1. Lu (P63/mmc): PET-OMat-S (machine-learned potential) (remark: without LO-TO splitting) highest-frequency Γ mode without LO–TO splitting 114 1/cm
2. ordered Cd₀.₅Zn₀.₅S (P4̄m2): PBEsol density 4.592 g/cm3, avg. NN distance rNN 2.382 Å, length of lattice vector a 3.932 Å, unit-cell parameter c 5.657 Å, mean distance d_avg of the 4 nearest atoms from the Zn site 2.340 Å
3. C (R3̄m), (0001) plane strained biaxially by -2%: rev-vdW-DF2 atomic volume 8.6 Å^3/atom; vs experiment: unstrained C (Fd-3m): volume 5.67 Å³/atom (293 K, diffraction)
4. C₂TaTi (P4/mmm), 1/1 superlattice: PBEsol computed energy band gap 0.00 eV
5. KLuS₂ (R3̄m): PBEsol elastic modulus C13 26.37 GPa, elastic modulus C33 85.05 GPa, elastic modulus C44 30.87 GPa, polycrystalline Poisson's ratio ν (Hill average) 0.230, polycrystalline longitudinal sound velocity 4.378 km/s, polycrystalline shear wave velocity 2.592 km/s
6. wurtzite BP, at a pressure of 6 GPa: PBEsol softest optical mode frequency at q = 0 (negative if unstable) 207.1 1/cm, mean κ_lat (T = 300 K) 536.9 W m-1 K-1, in-plane (⊥ c) lattice thermal conductivity at room temperature 578.5 W m-1 K-1, κL,c(300 K) 453.9 W m-1 K-1, directionally averaged lattice thermal conductivity at room temperature without isotope scattering 596.2 W m-1 K-1; vs experiment: BP (F-43m) at ambient pressure: thermal conductivity 490 W/(m K), thermal conductivity 350 W/(m K) (300 K)
7. NaCl-type BaTe, (110) plane strained biaxially by -1%: mBJ computed energy band gap 2.19 eV
8. Ga₂NP (P4̄m2): r²SCAN computed energy band gap 0.00 eV
9. rhombohedral Sb (R3̄m), (101̄0) plane strained biaxially by -2.25%: PBEsol (remark: doubtful: the k-mesh, or the interpolation on it, may be too coarse) D(E) averaged from about 0.2 eV below to about 0.2 eV above EF 0.116 states/eV per atom
10. PtS (P42/mmc), at 16 GPa: PW91 atomic volume 17.2 Å^3/atom; vs experiment: PtS (P42/mmc) at ambient pressure: volume 18.36 Å³/atom (diffraction)
11. MgY (Pm3̄m), same cell size and shape as YIr: PBEsol D(E) averaged from about 0.2 eV below to about 0.2 eV above EF 0.788 states/eV per atom, average vF 3.666 10⁵ m/s
12. CHfRuW (P6̄m2): PET-OMAD-S (machine-learned potential) atomic volume 13.6 Å^3/atom